First-principles data

crystal, space group, case, experiment, functional, remark, result
LaYTa2O8, "P2, monoclinic", uniaxial [010] strain of +0.5%, -, PBE, -, mh* (harmonic average over directions) 2.343 m₀
Al2Cu, "C2/m, monoclinic", (001)-plane biaxial strain: -0.5%, -, r²SCAN, -, density of states within about 0.2 eV of the Fermi energy 0.268 states/eV per atom; energy difference ΔE with respect to the unstrained lattice 0.433 meV atom⁻¹; mean in-plane stress σ∥ (positive = tensile) -0.846 GPa
AlNbP2Cl2, "P2/m, monoclinic", -, -, WC, doubtful, density of states within about 0.2 eV of the Fermi energy 0.539 states/eV per atom
ordered Ga0.75Al0.25P0.5Sb0.5, "P3m1, trigonal", -, -, PET-MAD-S 1.6 (machine-learned potential), -, minimum optical phonon frequency ω_min at the Γ point (imaginary modes negative) 42.66 cm-1
Sc5InN6, "Cmmm, orthorhombic", (100)-plane biaxial strain: -0.75%, -, PBE, -, mean atomic volume 11.7 Å3/atom
NaMnP, P4/nmm, -1.5% biaxial strain in the (100) plane, -, PBEsol, -, magnetization M 0.42 Bohr magnetons per atom
Hf5CN4, I4/m, -, -, PBEsol, -, total density of states (TDOS) at EF 0.246 states/eV per atom
fcc strontium, -, -, volume 56.32 Å³/atom (diffraction), WC, -, mean atomic volume 52.0 Å3/atom
SnSiO4, P2, -, -, HSE03, -, calculated band gap 4.24 eV
ordered Sn0.5Ge0.5O2, "F-43m, cubic", -, -, MS2, doubtful: it includes the strain energy of another functional's geometry, formation energy per atom -1.45 eV per atom
SrZrSi2, Amm2, +1% biaxial strain in the (001) plane, -, PET-OMat-S (machine-learned potential), -, mean atomic volume 23.2 Å3/atom
ordered Hf0.75Ti0.25O2, "Pmm2, orthorhombic", -, -, SevenNet-0 (machine-learned potential), -, mean atomic volume 11.1 Å3/atom